At the rev-vdW-DF2 level, a Sn-for-Ge substitution (SnGe) in ThGeTe (space group I4/mmm) (25% Sn doping) (remark: doubtful) shows a density of states within about 0.4 eV of the Fermi level of 0.261 states/eV per atom.
At the PBEsol level, Ti2MoNiSi4 (space group Pm) shows a density of states within about 0.4 eV of the Fermi level of 0.458 states/eV per atom.
According to PBE, a neutral Ni-on-Rh antisite (NiRh) in RhNiAl2 (space group P4/mmm) (32-site supercell) has a density of states within about 0.4 eV of the Fermi level of 0.438 states/eV per atom.
At the RPBE level, a neutral Co-on-Rh antisite in RhCo (space group R-3m) (32-atom cell) shows a density of states within about 0.4 eV of the Fermi level of 1.335 states/eV per atom, a spin polarisation near the Fermi level of -38.48 %, a net spin moment of the cell of 40.61 μB and a largest spin moment on one atom of 1.945 μB.
According to PBE, a neutral Mo vacancy (VMo) (site 2 of 2) in δ3-molybdenum mononitride (32-site supercell) has a density of states within about 0.4 eV of the Fermi level of 0.447 states/eV per atom.
At the PBEsol level, a Hf-for-Ti substitution (HfTi) in TiSi2-type titanium digermanide (8.33% Hf doping) shows a density of states within about 0.4 eV of the Fermi level of 0.385 states/eV per atom.
According to LDA, a neutral B interstitial defect (B_i) in Ni3Si (trinickel silicide) (space group Pm-3m) (32-site supercell) has a density of states within about 0.4 eV of the Fermi level of 0.480 states/eV per atom.
At the PBE level, a neutral H interstitial defect (H_i) in MoGeSi (space group Pnma) (24-site supercell) shows a density of states within about 0.4 eV of the Fermi level of 0.124 states/eV per atom.
According to SCAN, a P-for-As substitution (PAs) in SrNi2As2 (space group I4/mmm) (ε_biaxial = +3%, strain plane (001) in the ordered-cell basis, P doping level 25%) has a density of states within about 0.4 eV of the Fermi level of 0.465 states/eV per atom.
At the PBEsol level, a Li-for-Cu substitution (LiCu) (site 3 of 3) in AuCuSn2 (space group P3m1) (1-in-9 replacement) shows a density of states within about 0.4 eV of the Fermi level of 0.326 states/eV per atom.
At the PBEsol level, Ta3V (space group Fm-3m) shows a density of states within about 0.4 eV of the Fermi level of 1.401 states/eV per atom, a Drude plasma energy (mean over directions) of 8.243 eV, a resistivity times mean free path, ρλ (mean over directions) of 4.105 10⁻¹⁶ Ω m² and an energy of mixing from V and Ta in the Im-3m structure of 48.72 meV/atom.
According to PBEsol, a neutral Sn vacancy (VSn) in Ni4Al3Sn (space group Im-3m) (32-site supercell) has a density of states within about 0.4 eV of the Fermi level of 0.462 states/eV per atom.
According to r²SCAN+D3(BJ), a neutral Zr-on-Pt antisite (ZrPt) in ZrPtSe3Te (space group P3m1) (24-site supercell) has a density of states within about 0.4 eV of the Fermi level of 0.200 states/eV per atom.
According to LAK, an In-for-Ge substitution (InGe) in LaAl2Ge2 (space group P-3m1) (1-in-12 replacement) has a density of states within about 0.4 eV of the Fermi level of 0.325 states/eV per atom.
At the r2SCAN level, CrTiZrN3 (space group Imm2) shows a density of states within about 0.4 eV of the Fermi level of 0.334 states/eV per atom, a spin polarisation near the Fermi level of -11.70 % and a largest spin moment on one atom of 2.813 μB.
At the PBE level, Sc substituting for Ti (site 1 of 4) in Zr3Ti4PdSi8 (space group Pm) (25% Sc) shows a density of states within about 0.4 eV of the Fermi level of 0.559 states/eV per atom.
At the r2SCAN level, Pt (platinum) (space group Cmcm) shows a density of states within about 0.4 eV of the Fermi level of 1.483 states/eV per atom.
According to PBEsol, a neutral Co-on-Mo antisite (CoMo) in ordered Mo0.5W0.5Co2 (space group F-43m) (24-site supercell) has a density of states within about 0.4 eV of the Fermi level of 1.524 states/eV per atom, a spin polarisation near the Fermi level of -19.25 %, a net spin moment of the cell of 9.463 μB and a largest spin moment on one atom of 1.228 μB.
At the PBEsol level, NbSiC2 (space group R3m) shows a density of states within about 0.4 eV of the Fermi level of 0.401 states/eV per atom.
According to r2SCAN, Cl substituting for N in Nb2Cr2CN (space group P4mm) (1 in 4) has a density of states within about 0.4 eV of the Fermi level of 0.477 states/eV per atom.
According to r2SCAN, a Cu-for-Li substitution (CuLi) in LiCo2O4 (space group Imma) (1-in-4 replacement) has a density of states within about 0.4 eV of the Fermi level of 0.358 states/eV per atom, a spin polarisation near the Fermi level of -1.13 %, a net spin moment of the cell of 0.658 μB and a largest spin moment on one atom of 2.714 μB.
At the PBEsol level, a neutral N interstitial in Hf2CN (space group R-3m) (28-atom cell) shows a density of states within about 0.4 eV of the Fermi level of 0.208 states/eV per atom.
According to r2SCAN, a S-for-P substitution (SP) (9-fold site) in PdCuP (space group P-62m) (11.1% S doping) has a density of states within about 0.4 eV of the Fermi level of 0.398 states/eV per atom.
According to PBE, Mg3Cd4 (space group C2/m) has a density of states within about 0.4 eV of the Fermi level of 0.351 states/eV per atom.
At the r²SCAN+D3(BJ) level, TaWSSe3 (space group P3m1) (remark: doubtful) shows a density of states within about 0.4 eV of the Fermi level of 0.358 states/eV per atom.
According to PBE+D3(BJ), CrMn3O8 (space group R-3m) has a density of states within about 0.4 eV of the Fermi level of 0.242 states/eV per atom, a spin polarisation near the Fermi level of 96.53 % and a largest spin moment on one atom of 2.842 μB.
According to PBE, a neutral O interstitial (O_i) in In2CO (space group R3m) (28-site supercell) has a density of states within about 0.4 eV of the Fermi level of 0.186 states/eV per atom.
At the LDA level, MnVO4 (space group Cmcm) shows a density of states within about 0.4 eV of the Fermi level of 0.412 states/eV per atom, a spin polarisation near the Fermi level of -72.75 % and a largest spin moment on one atom of 1.931 μB.
At the RPBE level, PtCoO2 delafossite shows a density of states within about 0.4 eV of the Fermi level of 0.242 states/eV per atom.
According to r2SCAN, Li2AgSn (space group Fm-3m) (remark: doubtful) has a density of states within about 0.4 eV of the Fermi level of 0.263 states/eV per atom.
According to WC, Co (space group Fm-3m) has a density of states within about 0.4 eV of the Fermi level of 1.127 states/eV per atom, a spin polarisation near the Fermi level of -62.77 % and a largest spin moment on one atom of 1.631 μB. In experiments on Co (cubic close-packed (fcc), nanocrystalline, Fm-3m), the ordered moment is 1.8 μB (film, 21.6 nm, for Co, 300 K, SQUID magnetometry).
According to optB86b-vdW, Co substituting for Pd in PdSe2 (space group Pa-3) (12.5% Co) has a density of states within about 0.4 eV of the Fermi level of 0.595 states/eV per atom.